1. NaNbO3 (sodium niobium oxide) (P4mm, tetragonal): DFT (PBEsol) average volume per atom 12.4 Å³/atom; vs experimental value: NaNbO3 (Pbcm): volume 11.88 Å³/atom (diffraction)